We ran perturbation theory (r2SCAN) on LuCuZnAsP (space group P3m1, No. 156) (temperature: 900, bands: hse06, carriers: electrons, doping: 19) and found that its AMSET input high-frequency relative permittivity is 15.6.
We ran HSE on monoclinic GaAlO3 and found that its largest principal value of the lattice thermal conductivity tensor at 300 K (HSE06, phonon BTE) is 35.21 W/(m·K).
When the (112) surface of Cu4Si5S8 (space group I-4m2) is calculated with r²SCAN, the surface energy γ is 0.5 J m-2.
We ran r²SCAN on AlCr2Nb3O12 (space group P2/c, No. 13) and found that its ρ is 5.32 g/cc, its ΔE vs. competing phases is 6 meV per atom and its crystal binding energy relative to isolated atoms is 6.39 eV/atom.
When ThMg2Bi2 (space group P-3m1) (start: r²SCAN) is calculated with G0W0 from r2SCAN, the τe at 2 eV (G₀W₀) is 1.6 fs, the single-shot GW inelastic MFP of excited electrons at 2 eV is 0.4 nm, the G0W0 hole lifetime at 2 eV is 14.0 fs, the hole λ_inel (2 eV, G₀W₀) is 6.5 nm and the single-shot GW inelastic MFP of excited electrons at 5 eV is 0.8 nm.
When Ru4AlSi3 (space group P4/mmm, No. 123) is calculated with r²SCAN, the E_form is -0.7 eV/atom.
We ran HSE on Lu2ZrS5 (space group C2/m) and found that its computed electronic band gap is 2.2 eV.
When NaCa2Lu2AsS4 (space group C2/m) is calculated with r²SCAN, the shear modulus μ is 45 GPa and the modulus of elasticity is 109 GPa.
We ran DD-r2SCANH with spin-orbit coupling on ordered HgSn0.5Si0.5P2 (space group I-4, No. 82) and found that its computed electronic band gap is 1.1 eV.
We ran Boltzmann equation in PET-OMat, on a structure that the potential relaxed and DFT didn't on LiFeO2 (lithium iron(III) oxide) (space group R-3m, No. 166) (temperature: 300) and found that its average phonon thermal conductivity at 300 K from Boltzmann transport with an ML potential is 6.70 W/(m·K), its largest principal value of the lattice thermal conductivity tensor at 300 K (machine learning interatomic potential, phonon BTE) is 8.23 W/(m·K), its LTC in the most thermally resistive direction at 300 K from the phonon Boltzmann equation with MLIP force constants is 3.63 W/(m·K), its anisotropy factor κ_lat(max)/κ_lat(min) at T = 300 K from the BTE with MLIP force constants is 2.27, its MLIP-BTE average κ_lat at 300 K with no isotope scattering is 6.74 W/(m·K) and its mean relative phonon linewidth at 300 K (BTE, machine-learning potential) is 4.97 %.
When PbSe4 (space group P21, No. 4) is calculated with DEVSIM on a coarser mesh, from AMSET on HSE06's bands, the on-state current of the ring oscillator's n-channel transistor is 665 μA/μm and the ring-oscillator PMOS drive current is 608 μA/μm.
When Th3As4 (space group I-43d) (temperature: 300, mass of: As, mass: 12.0) is calculated with Boltzmann equation in r2SCAN, with As's mass set to 12, the relative coherence contribution to the lattice thermal conductivity at 300 K (BTE, r2SCAN, one element's mass changed) is 4.76 %, the four-phonon contribution to the total scattering rate of heat-carrying phonons at 300 K with one element's mass modified (BTE, r2SCAN) is 2.6 %, the phonon mean free path at 50% cumulative lattice thermal conductivity at 300 K (BTE, r2SCAN, one element's mass changed) is 46.1 nm, the κph,a (300 K, r2SCAN BTE, modified mass for one atomic species) is 4.27 W/(m·K), the b-direction κph at 300 K from the Peierls–Boltzmann equation at the r²SCAN level, with one element assigned a different atomic mass is 4.27 W/(m·K) and the κph ∥ c (300 K, phonon BTE, DFT-r2SCAN, modified mass for one element) is 4.27 W/(m·K).
When CsSn2I5 (space group C2/m, No. 12) is calculated with r2SCAN+rVV10, the magnetic moment is 0.0 μ_B/atom.
We ran GGA-PBEsol on the (201) surface of Zr4N5 (space group C2/m) and found that its surface energy γ is 1.3 J m-2.
When Cs4BaSr3Sb3AsO12 (space group P3, No. 143) is calculated with r²SCAN, the r2SCAN phonon thermal conductivity in the a direction at 300 K from Boltzmann transport theory is 1.41 W/(m·K), the lattice thermal conductivity along the b axis at 300 K (BTE, r2SCAN) is 1.41 W/(m·K), the c-axis κ_lat at 300 K from first-principles Boltzmann transport (r²SCAN) is 0.52 W/(m·K), the Λ50 at 300 K (phonon BTE, r2SCAN) is 21.3 nm, the directionally averaged lattice thermal conductivity κl at 300 K for a monoisotopic composition (Peierls–Boltzmann equation, r2SCAN) is 1.12 W/(m·K) and the τ_4ph⁻¹/τ_tot⁻¹ for heat-carrying modes (r2SCAN-BTE, T = 300 K) is 9.8 %.
We ran r²SCAN on Mn6Co5Ge (space group Cmmm, No. 65) and found that its magnetic moment is 2.2 μ_B/atom.
We ran HSE on TeO2 (tellurium dioxide) (space group P-3m1, No. 164) and found that its computed minimum direct band gap is 2.39 eV. Experiment gives TeO2 (alpha-TeO2 (paratellurite), P41212) a smallest direct gap of 3.79 eV (powder, diffuse reflectance spectroscopy).
We ran linear response in r2SCAN on CuBeSi (space group F-43m, No. 216) (spin-orbit: if heavy) and found that its EPC constant λ is 0.66.
We ran r²SCAN on NdN (space group P63mc) and found that its largest squared coupling factor of the longitudinal thickness mode is 33.4 %, its maximum longitudinal piezoelectric strain coefficient is 62.3 pC/N, its e33,max is 3.69 C m⁻², its largest transverse piezoelectric stress coefficient e31,f of a film clamped in plane is 3.45 C m⁻², its g33,max is 128.4 mV m/N and its (e31,f²/ε)_max is 36.3 GPa.
When the (110) facet of Li2CaB3 (space group Cmcm, No. 63) is calculated with r2SCAN+rVV10, the work function Φ is 2.8 eV.
When orthorhombic silicon diarsenide is calculated with perturbation theory (r2SCAN), the AMSET input high-frequency relative permittivity is 10.3.
We ran r²SCAN on Ba2InUS6 (space group Pmn21, No. 31) and found that its magnetic moment is 0.0 μ_B/atom.
When Y2Ti2O7 (yttrium dititanate) (space group Fd-3m, No. 227) (temperature: 300) is calculated with Boltzmann equation in PET-MAD, on a structure that the potential relaxed and DFT didn't, the mean relative phonon linewidth at 300 K (BTE, machine-learning potential) is 16.10 %.
When Fe3CoSi4 (space group P3, No. 143) (double counting: fixed, bands: r2scan, kelvin: 600) is calculated with r2SCAN+DMFT at 600 K with a fixed double counting, paramagnetic, with an assumed rate for phonons (remark: sensitive to the assumed scattering), the thermopower S (DMFT, PM phase, 600 K) is -45 uV/K.